Simulation summary

We ran PBEsol+U on orthorhombic gallium orthovanadate in Cmcm, orthorhombic and found that its static dielectric constant is 11.0. We ran PBEsol on ScIn2AlN4 in Cmmm (remark: doubtful) and found that its static dielectric constant is 83.0. We ran LDA on rock-salt CaO in Fm-3m and found that its static dielectric constant is 14.9. In the lab, it shows a static permittivity of 12 (NaCl type). When rhombohedral scandium sesquiselenide in R-3c, rhombohedral is calculated with PBEsol (remark: doubtful), the static dielectric constant is 25.7. When wurtzite zinc monoselenide in P6₃mc, hexagonal (+1% [11-20] uniaxial strain) is calculated with r2SCAN, the static dielectric constant is 9.3. In experiments on unstrained ZnSe (cubic, F-43m), the static permittivity is 9.12 (single crystal, 298 K, constant stress). When rhombohedral lithium aluminum diselenide in R-3m, rhombohedral is calculated with PBEsol, the static dielectric constant is 18.9. When tetragonal AgZn₂AlS₄ in I-42m, tetragonal is calculated with r2SCAN, the static dielectric constant is 8.3. We ran PBEsol on orthorhombic Cs₂TaNbO₆ in Amm2, orthorhombic and found that its static dielectric constant is 14.4. When rhombohedral Mg₂In₂O₅ in R3m, rhombohedral (-1.5% [0001] uniaxial strain) is calculated with r2SCAN, the static dielectric constant is 12.5. When B-type Sc2O3 in C2/m (+1.5% uniaxial strain along [001]) is calculated with r2SCAN, the static dielectric constant is 23.8. When unstrained Sc2O3 (Ia-3) is measured, the static permittivity is 14. When monoclinic Al₄Te₃S in Cm, monoclinic is calculated with r2SCAN+D3(BJ)-ATM, the static dielectric constant is 8.3. We ran PBEsol on trigonal Na₃In₂GaO₆ in P-31m, trigonal (+2% [0001] uniaxial strain) and found that its static dielectric constant is 13.5.